Formula, Space group, System, Method, Remark, CBM effective mass [m₀], expt.
CaO6V2, C2/m, "ε_[010] = -0.5%, uniaxial", PBEsol, doubtful, 4.62, -
Sn2MgO3, Pmn21, "+2% biaxial strain in the (001) plane, other dimensions held", BLYP, -, 0.48, -
TlAlF6, R-3, -, HSE06, -, 0.68, -
InGaAl5As7, R3m, -, LDA, -, 0.07, -
Al7As7InP, Cm, "(100) biaxial strain, ε = +1.5%", r2SCAN, doubtful, 0.33, -
MoO12W3, I4mm, -, PBEsol, doubtful, 0.23, -
BaHSb, P1, "(010) in-plane biaxial strain of +3%, no out-of-plane cell relaxation", PBEsol, doubtful, 0.22, -
RbAu2PSe4, I222, -, HSE06, doubtful, 0.67, -
bismuthinite (Bi2S3), -, "(100) biaxial strain, ε = +1.5%", r2SCAN+rVV10, doubtful: the result may have an error that comes from the set-up or the analysis, 0.55, "Bi2S3 (Pnma): electron mass = 0.76 m_e (polycrystal, 3.4e+19 carriers per cm³, 295 K)"
S2SnSr, R-3m, -, mBEEF, -, 0.33, -
Ge2O7ScY, C2, -, revTPSS, -, 0.46, -
SiSn, I-4, "(001) in-plane biaxial strain of +1.6%, no out-of-plane cell relaxation", GLLB-SC, -, 0.14, -